Simulation summary

HSE gives Mo2Ru3Al2Rh (Amm2, orthorhombic) a cell volume per atom of 14.0 A^3/atom. r²SCAN+rVV10 predicts that NbMo2Se2Te4 (P3m1, trigonal) ((0001) plane strained biaxially by -1.5%) has a cell volume per atom of 24.6 A^3/atom. GGA-PBEsol predicts that K2TeBr3Cl3 (Cm) has a cell volume per atom of 31.2 A^3/atom. HSE predicts that half-Heusler DyPdBi (remark: not the ground state) has a cell volume per atom of 24.9 A^3/atom. PET-OMat-S+D3(BJ) (machine-learned potential) predicts that CaLu2O4 (Fd-3m, cubic) has a cell volume per atom of 14.7 A^3/atom. As measured, CaLu2O4 (Pnma) has a volume of 13.29 Å³/atom (diffraction). WC gives TiAuAl (I4mm, tetragonal) a cell volume per atom of 16.1 A^3/atom. WC predicts that Au6MgAl (Fm-3m) has a cell volume per atom of 17.0 A^3/atom. r²SCAN predicts that Ta3Pd2 (I4/mmm, tetragonal) ((001) plane strained biaxially by -2%) has a cell volume per atom of 16.5 A^3/atom.